{"compound": "Ti3CoPd2Ge3", "space_group": "Amm2, no. 38", "system": "+2% [001] uniaxial strain", "method": "optB88-vdW", "volume per atom [A^3/atom]": 15.3}
{"compound": "PbIn2ZrO6", "space_group": "R32, no. 155", "system": "at 3 GPa", "method": "r²SCAN", "volume per atom [A^3/atom]": 13.3}
{"compound": "h-boron nitride", "system": "+1% equibiaxial strain in (0001)", "method": "optB88-vdW", "volume per atom [A^3/atom]": 9.2, "experiment": "unstrained BN (P63/mmc): volume = 9.04 Å³/atom (diffraction)"}
{"compound": "calcite-type indium orthoborate", "space_group": "R-3c, no. 167", "system": "-3% equibiaxial strain in (10-10)", "method": "r²SCAN", "volume per atom [A^3/atom]": 10.2, "experiment": "unstrained InBO3 (R-3c): volume = 10.36 Å³/atom (296 K, diffraction)"}
{"compound": "ordered Sc0.5In0.5N", "space_group": "P4/mmm, no. 123", "system": "+3.6% [110] uniaxial strain", "method": "LDA", "volume per atom [A^3/atom]": 11.9}
{"compound": "HgF2", "space_group": "Fm-3m", "method": "LDA+U", "volume per atom [A^3/atom]": 13.7, "experiment": "volume = 14.17 Å³/atom (diffraction)"}
{"compound": "Al2B4N3P3", "space_group": "Amm2, no. 38", "method": "LDA", "volume per atom [A^3/atom]": 13.3}
{"compound": "NiCo2B", "space_group": "Pnma, no. 62", "system": "+0.75% equibiaxial strain in (001)", "method": "GGA-PBEsol", "volume per atom [A^3/atom]": 9.1}
{"compound": "chalcopyrite copper aluminium diselenide", "method": "RPBE", "volume per atom [A^3/atom]": 22.9, "experiment": "volume = 21.54 Å³/atom (diffraction)"}
{"compound": "vanadium dioxide", "space_group": "I41/amd, no. 141", "system": "at 3 GPa", "method": "GGA-PBE", "volume per atom [A^3/atom]": 10.8, "experiment": "VO2 (P21/c) at ambient pressure: volume = 9.84 Å³/atom (diffraction)"}
{"compound": "hexagonal-diamond germanium", "system": "-0.75% [11-20] uniaxial strain", "method": "GGA-PBEsol", "volume per atom [A^3/atom]": 22.7, "experiment": "unstrained Ge (Fd-3m): volume = 22.64 Å³/atom (298 K, diffraction)"}
{"compound": "ordered Hf0.5Zr0.5Se2", "space_group": "Pmmn, no. 59", "method": "GGA-PBE", "volume per atom [A^3/atom]": 24.1}